Computed values

compound	space group	case	method	remark	result	observed
PdIn2	Fm-3m	-	DFT-r2SCAN	-	compression modulus 90 GPa	-
ZnCu2GeSe3Te	Cm, monoclinic	-	PET-MAD-S 1.6 (machine-learned potential)	-	E_f -0.4 eV atom⁻¹	-
Ca2V2O7	C2/m	-	r2SCAN+D3(BJ)	-	static k value 9	-
iron distannide	Fmmm, orthorhombic	-	DFT-r2SCAN	-	magnetic moment per atom 0.0 μB/atom	-
hexagonal gadolinia	P-3m1, trigonal	under +1.12% shear between [1-100] and [0001]	DD-r2SCANH	-	magnetic moment per atom 2.8 μB/atom	-
ZnIn3PTe2Se2	P1	-	DFT-r2SCAN	-	E_f -0.6 eV atom⁻¹	-
rhombohedral KNbO3	R3m	+2% biaxial strain in the (11-20) plane	DFT-PBEsol	-	lowest zone-center optical phonon frequency (negative if imaginary) 155.5 1/cm; orientationally averaged electronic relative permittivity εr,∞ 5.264; static refractive index n(0) averaged over directions 2.294	unstrained KNbO3 (Amm2): electronic permittivity 4.69, refractive index 2.3
CaPtAsN	P4/nmm	-	DFT-PBEsol	-	density of states N(E) averaged over approximately EF ± 0.2 eV 0.430 states/eV per atom	-
C40 tantalum digermanide	-	under +0.75% shear between [0001] and [1-100]	MACE-MPA-0 (machine-learned potential)	-	strain energy 0.295 meV/atom; shear component of the stress tensor 0.775 GPa	-
MgTa2O6	P42/mnm	+1.6% uniaxial strain along [110]	MACE-MPA-0+D3(BJ) (machine-learned potential)	without LO-TO splitting	highest phonon wavenumber at q = 0 (without LO–TO splitting) 871 1/cm	-
CrMgF6	R-3, rhombohedral	-	DFT-HSE06	-	lowest zone-center optical phonon frequency (negative if imaginary) 77.05 1/cm	-
CsRbLiInH6	P3m1	-1.6% biaxial strain in the (0001) plane	GLLB-SC	-	calculated energy gap 4.0 eV	-
Ga2InP2As	I-4m2, tetragonal	at 1 GPa	DFT-PBEsol	-	calculated energy gap 0.8 eV	-
Al4N3P	P-43m, cubic	-	DFT-r2SCAN	without LO-TO splitting	highest phonon wavenumber at q = 0 (without LO–TO splitting) 592 1/cm	-
WNb3	Pm-3n, cubic	under +2.25% shear between [001] and [110]	DFT-PBEsol	-	density of states N(E) averaged over approximately EF ± 0.2 eV 1.203 states/eV per atom; strain energy 0.043 meV/atom; shear component of the stress tensor 0.150 GPa	-
Mg2CaSe3	Immm, orthorhombic	-	DFT-HSE06	-	calculated energy gap 3.1 eV	-
Ga2B2N2SbAs	Cm, monoclinic	-	DFT-HSE06	-	volume 14 A^3/atom	-
indium(III) oxide	R-3, rhombohedral	under +1.5% shear between [11-20] and [1-100]	DFT-r2SCAN	without LO-TO splitting	highest phonon wavenumber at q = 0 (without LO–TO splitting) 611 1/cm	In2O3 (Ia-3): highest zone-centre phonon 636 cm⁻¹ (at 10 K, by Raman spectroscopy, on a single crystal)
LiNa2Sb	F-43m, cubic	-	DFT-r2SCAN	-	hole conductivity effective mass (directional harmonic mean) 0.303 mₑ	-
CuBa2O2F	R-3m, rhombohedral	-1% isotropic strain within the (0001) plane	AM05	-	calculated energy gap 2.3 eV	-
LuInSe2	R3m	+0.5% biaxial strain in the (0001) plane	DFT-PBEsol	-	strain energy 0.314 meV/atom; avg. in-plane stress (+ = tension) 0.381 GPa	-
PtLaI	P-3m1, trigonal	+0.75% isotropic strain within the (0001) plane	rVV10	-	calculated min. direct gap 1.227 eV	-
Eu4Sb2O	I4/mmm, tetragonal	-	DFT-PBEsol	-	volume 27 A^3/atom	-
zinc silicate	I-42m, tetragonal	-	DFT-PBEsol	-	birefringence n∥ − n⊥ relative to the optic axis -0.007	Zn2SiO4 (phase not stated): size of the birefringence 0.009 (at 589 nm, biaxial form)
Rb2AuF	R-3m	-	DFT (LDA)	-	hole conductivity effective mass (directional harmonic mean) 1.619 mₑ	-
TlAgCs2Cl5F	I4mm, tetragonal	-	DFT-PBEsol	-	E_f -1.4 eV atom⁻¹	-
Ba4SbICl4	Cm, monoclinic	ε_[010] = +1%, uniaxial	DFT-PBEsol	without LO-TO splitting	highest phonon wavenumber at q = 0 (without LO–TO splitting) 187 1/cm	-
AlAgNiZr	P-3m1, trigonal	-	EAM (force field)	without LO-TO splitting	highest phonon wavenumber at q = 0 (without LO–TO splitting) 284 1/cm	-
bismuth(III) selenide	R-3c, rhombohedral	fixed Bi2S3 cell	r2SCAN+D4	-	lowest zone-center optical phonon frequency (negative if imaginary) 14.42 1/cm	-
Ba2Ag	I4/mmm	-	DFT-HSE06	-	lowest zone-center optical phonon frequency (negative if imaginary) 50.06 1/cm	-
Ti2LaKO6	Imm2, orthorhombic	fixed KLaSn2O6 cell	DFT-HSE06	-	nearest-neighbor distance averaged over all atoms 1.998 Å; mean Ti-site bond distance (CN = 6) 2.037 Å	-
CuAlTe2	R3m	+1.5% uniaxial strain along [1-100]	DFT-r2SCAN	-	lowest zone-center optical phonon frequency (negative if imaginary) 42.49 1/cm	-